Computed values

Pd5 Sb1 Sc1 in #123 by SevenNet-l3i5 (machine-learned potential) → ΔH_f -0.68 eV/atom
As1 C1 Mo1 Ti1 in #187 by DFT (r2SCAN) → ΔH_f -0.67 eV/atom
Al3 As2 Ga2 P3 in #160 by DFT (r2SCAN) → ΔH_f -0.61 eV/atom
Ag1 Al1 C2 V4 in #187 by MS2 (remark: doubtful: it includes the strain energy of another functional's geometry) → ΔH_f -0.36 eV/atom
S2 Sb2 Se1 in #166 by rev-vdW-DF2 → ΔH_f -0.30 eV/atom
HgCd4S2Se3 in R3m by DFT (r2SCAN) → ΔH_f -0.67 eV/atom
Rb2AgRhH6 in P-3m1 by PET-OMAD-S (machine-learned potential) → ΔH_f -0.26 eV/atom
Pd3PtGeSi3 in P4mm by vdW-DF3-opt2 (remark: doubtful: it includes the strain energy of another functional's geometry) → ΔH_f -0.26 eV/atom
As1 Ga2 In1 Sb2 in #8 by DFT (r2SCAN) → ΔH_f -0.27 eV/atom
As3 Ga1 N4 in #115 by rev-vdW-DF2 (remark: doubtful: it includes the strain energy of another functional's geometry) → ΔH_f 0.63 eV/atom
CaRhAg in Imma by DFT-PBEsol → ΔH_f -0.29 eV/atom
Ag1 S1 Se1 Y1 in #166 by rMS-RPBEl → ΔH_f -1.23 eV/atom
Hg1 Mg1 S2 in #141 by GAM (remark: doubtful: it includes the strain energy of another functional's geometry) → ΔH_f -0.29 eV/atom
As1 Bi1 Ir1 Li1 O6 in #146 by DFT (r2SCAN) → ΔH_f -1.31 eV/atom
Hf1 Ir7 in #225 by r2SCAN+SOC → ΔH_f -0.40 eV/atom
Ge1 Pb1 Si4 in #44 by DFT (r2SCAN) → ΔH_f 0.21 eV/atom
As1 B1 In3 Sb3 in #160 by DFT (r2SCAN) → ΔH_f 0.06 eV/atom
LaYMo2B2N2 in P4mm by PET-OMat-S (machine-learned potential) → ΔH_f -0.87 eV/atom
ScTiInAl in I4/mmm by DFT (r2SCAN) → ΔH_f -0.44 eV/atom
LaHBr2 in R3m by optB88-vdW → ΔH_f -1.91 eV/atom
Ca4 Ge1 P1 in #123 by MS-PBEl (remark: doubtful: it includes the strain energy of another functional's geometry) → ΔH_f -0.74 eV/atom
Ni1 Rh2 Sc1 in #123 by BEEF-vdW → ΔH_f -0.56 eV/atom
Ag2 Hf1 Mg1 Te4 in #121 by optB86b-vdW (remark: doubtful: it includes the strain energy of another functional's geometry) → ΔH_f -0.38 eV/atom
chalcopyrite lithium gallium selenide by DFT (LDA) → ΔH_f -0.89 eV/atom
CoPS (cobalt phosphosulfide) in #31 by RPA@r2SCAN → ΔH_f -0.63 eV/atom
Co1 Ge1 Nb1 in #129 by AM05 (remark: doubtful: it includes the strain energy of another functional's geometry) → ΔH_f -0.52 eV/atom
O1 Sn4 in #221 by DFT (r2SCAN) → ΔH_f -0.13 eV/atom
Ge1 Nb1 P1 in #129 by hybrid DFT (HSE06) → ΔH_f -0.62 eV/atom
As1 Be1 Cs1 in #187 by DFT (r2SCAN) → ΔH_f -0.47 eV/atom
Cu2 Ni1 Sn1 in #38 by SOGGA → ΔH_f -0.13 eV/atom; vs expt.: Cu2 Ni1 Sn1 (alloy, Fm-3m): formation enthalpy = -56.39 kJ/mol, or -0.1461 eV/atom (298 K, tin solution drop calorimetry)
Ag1 B1 Cu1 Ga1 O4 in #82 by PBEsol+D3(BJ) (remark: doubtful: it includes the strain energy of another functional's geometry) → ΔH_f -1.32 eV/atom
Fe3 Hf2 Ru3 Sn3 Ti1 in #44 by SevenNet-0 (machine-learned potential) → ΔH_f -0.40 eV/atom